First-principles data

| formula | symmetry | system | expt. | theory | remark | result |
|---|---|---|---|---|---|---|
| Li2ZnSnSe4 | Pc | - | - | DFT-r2SCAN | - | net spin moment 0.00 μB/atom |
| MnTaO4 | #109 | - | - | DFT-r2SCAN | - | atomic volume 11.1 Å3/atom |
| Ca2CoO4 | #14 | - | - | r2SCAN+U | - | net spin moment 0.00 μB/atom |
| CoMoCl5 | Cmcm | - | - | r2SCAN+U | - | theoretical band gap 2.98 eV |
| CaZrS3 (calcium zirconium sulfide) | #161 | - | - | r2SCAN+D3 | - | density ρ 3.26 g/cm^3; energy relative to competing phases 63 meV per atom |
| CrMnAs2 | #164 | - | - | DFT-PBE | - | net spin moment 1.31 μB/atom |
| I (iodine) | #68 | - | I (Cmce): volume 42.63 Å³/atom (diffraction) | r2SCAN+D3 | - | atomic volume 41.3 Å3/atom |
| AgMnF6 | P4/m | - | - | r2SCAN+U | the magnetic order is undecided | maximum local magnetic moment 2.66 μ_B; spontaneous magnetization 0.30 T; abs(P(EF)) 46 %; energetic preference for ferromagnetism over the lowest-lying alternative ordering 3 meV per magnetic atom |
| Li2AlCrO4 | #13 | double counting: following, kelvin: 600 | - | PBEsol+DMFT at 600 K | - | minimum of the magnetic-ion character at the VBM and at the CBM (DMFT, 0 if gapless or if the gap is set by a wide band) 79 %; average long-lived magnetic moment of the Cr atoms from DMFT 2.9 μ_B |
| CsCu4S3 | #123 | - | - | DFT-r2SCAN | - | ΔHf -0.53 eV atom⁻¹ |
| AuScO2 | #166 | - | - | a learned potential, quasi-harmonic to first order, on a structure that the potential relaxed and DFT didn't | - | average linear thermal expansion coefficient at 300 K (machine-learning potential) 5.5 10⁻⁶/K; mean linear thermal expansion coefficient from 300 to 1000 K predicted by a machine-learning potential 6.8 10⁻⁶/K; Grüneisen γ (300 K, ML potential) 0.98; (∂P/∂T)_V at 300 K from a machine-learned interatomic potential 2.33 MPa/K; axial thermal expansivity along a at T = 300 K using a machine-learned force field 8.2 10⁻⁶/K; αb (300 K, MLIP) 8.2 10⁻⁶/K |
| Ba8Mn13Pt3O40 | P2/m | - | - | r2SCAN+U | the magnetic order is undecided | maximum local magnetic moment 2.70 μ_B; spontaneous magnetization 0.38 T; energetic preference for ferromagnetism over the lowest-lying alternative ordering -31 meV per magnetic atom |
| K3TaS4 | #62 | - | - | r2SCAN+rVV10 | - | ΔHf -1.48 eV atom⁻¹ |
| Dy2O2IBr | #51 | - | - | DFT-PBE | 4f levels left out | theoretical band gap 4.23 eV |
| GaAl2CrO6 | #146 | - | - | r2SCAN+U | - | maximum local magnetic moment 2.41 μ_B; energetic preference for ferromagnetism over the lowest-lying alternative ordering -36 meV per magnetic atom |
| NaLiBa2F6 | #225 | - | - | DFT-r2SCAN | - | density ρ 5.12 g/cm^3; energy relative to competing phases 44 meV per atom; cohesive energy 4.90 eV atom⁻¹ |
| Cs2NiO3 | #63 | no spin | - | DFT-r2SCAN | - | theoretical lowest direct bandgap 1.54 eV |
| Sr2NiH4 | #15 | - | - | DFT-r2SCAN | - | net spin moment 0.00 μB/atom |
| Hf4Ag3 | I4/mmm | - | - | DFT-r2SCAN | - | bulk modulus 122 GPa |
| KBa2GdTe4 | #42 | - | - | r2SCAN+rVV10 | - | density ρ 5.11 g/cm^3; cohesive energy 4.25 eV atom⁻¹ |
| Na2Be4SiAs2 | #139 | - | - | HSEsol | - | theoretical band gap 0.25 eV |
| RbNa2Au3Bi2 | #166 | - | - | r2SCAN+rVV10 | - | density ρ 8.62 g/cm^3; cohesive energy 2.81 eV atom⁻¹ |
| Na7Cu4As4 | #6 | - | - | DFT-r2SCAN | - | ΔHf -0.39 eV atom⁻¹ |
| KFe2F6 | P4/mmm | - | - | DFT-r2SCAN | - | ΔHf -2.69 eV atom⁻¹ |
| CoNiSn | #194 | - | - | r2SCAN+rVV10 | - | ΔHf -0.01 eV atom⁻¹ |
| Cs5Fe2(N3)F10 | #12 | - | - | r2SCAN+U | - | maximum local magnetic moment 4.04 μ_B; spontaneous magnetization 0.00 T; energetic preference for ferromagnetism over the lowest-lying alternative ordering -15 meV per magnetic atom |
| Lu2Se3 (lutetium(III) selenide) | #12 | - | - | r2SCAN+rVV10 | - | atomic volume 25.5 Å3/atom |
| Rb2AgInBr6 | #26 | - | - | r2SCAN+rVV10 | - | net spin moment 0.00 μB/atom |
| RbTbSe2 | #166 | - | volume 30.37 Å³/atom (153 K, diffraction) | r2SCAN+rVV10 | - | atomic volume 30.4 Å3/atom |
| Li2MgZnP2 | #160 | - | - | DFT-HSE06 | - | net spin moment 0.00 μB/atom |
| NaYCu2O4 | Cmmm | - | - | r2SCAN+rVV10 | - | ΔHf -1.93 eV atom⁻¹ |
| NiPd2S6 | #14 | - | - | r2SCAN+rVV10 | - | ΔHf -0.33 eV atom⁻¹ |